DFT results

GaAlN2 in R-3m, +1.5% uniaxial strain along [0001] | DFT (r2SCAN) | V/N 9 Å^3/atom
Al₄GaPAs₄ in #44, pressurized to 3 GPa | PET-MAD-S 1.6 (machine-learned potential) | V/N 22 Å^3/atom
CdHg₄Se₂Te₃ in #44, -0.5% biaxial strain parallel to (010) | hybrid DFT (HSE06) | V/N 33 Å^3/atom
AlGa₂InSb₄ in #156 | DFT (PBEsol) | V/N 30 Å^3/atom
SnHgSr in #186, under uniaxial strain of -2% in the [0001] direction | rev-vdW-DF2 | V/N 30 Å^3/atom
AgZn₃Ba₂ in #166 | SevenNet-l3i5 (machine-learned potential) | V/N 26 Å^3/atom
NaGeP in #156 | SCAN | V/N 22 Å^3/atom
KRbSeS in #156 | DFT (r2SCAN) | V/N 35 Å^3/atom
SnCl₂ in #11 | DFT (PBEsol) | V/N 28 Å^3/atom; vs experiment: SnCl2 (Pnma): volume 26.49 Å³/atom (diffraction)
Al2PAs in P-4m2, -1% biaxial strain in the (110) plane | PET-MAD-S 1.6+D3(BJ) (machine-learned potential) | V/N 21 Å^3/atom
SnInBaH in #156 | PET-OMAD-S (machine-learned potential) | V/N 26 Å^3/atom
Sn₂Pt₃S₂ in #166 | DFT (PBEsol) | V/N 20 Å^3/atom
Ga₂Pt₂ScSr in #164 | DFT (PBEsol) | V/N 20 Å^3/atom
Al₂GaN₃ in #156, -2% biaxial strain parallel to (0001) | MS-PBEl | V/N 11 Å^3/atom
KC₂O₂ in #12 | DFT (PBEsol) | V/N 16 Å^3/atom
CdNa₂O₂ in #139 | PBEsol+D3 | V/N 15 Å^3/atom